BaHfP2O8 (P-3m1) by HSE06 → average volume per atom 15.0 Å³/atom
Pt2Ge (I4/mmm) by rev-vdW-DF2 → average volume per atom 16.9 Å³/atom
SrMgCu2Zn2 (P-3m1) by AM05 → average volume per atom 19.0 Å³/atom
Na2CuNbS4 (I-42m) by HSE06 → average volume per atom 24.4 Å³/atom
fluorite CaF2 by SOGGA → average volume per atom 13.3 Å³/atom [experiment: volume 13.59 Å³/atom (diffraction)]
VF3 (Pm-3m) by SevenNet-l3i5 (machine-learned potential) → average volume per atom 15.3 Å³/atom [experiment: VF3 (R-3c): volume 12.95 Å³/atom (diffraction)]
Pb3SnS4 (R-3m), at 2 GPa by HSE06 → average volume per atom 25.2 Å³/atom
Na2HgSiSe4 (I-42m) by PBEsol → average volume per atom 27.8 Å³/atom
BaPt2Ni (R-3m) by PBEsol → average volume per atom 22.5 Å³/atom
NbCd3 (Pm-3m) by HSE06 → average volume per atom 19.6 Å³/atom [experiment: volume 18.72 Å³/atom (diffraction)]
Rb4Na2AsP (P-6m2) by r2SCAN → average volume per atom 34.9 Å³/atom
BaSr2Ga3 (P-1) by r2SCAN → average volume per atom 35.9 Å³/atom